crystal; method; volume [A^3/atom]; experiment
Nb; DFT (PBEsol); 17; volume = 18.56 Å³/atom (diffraction)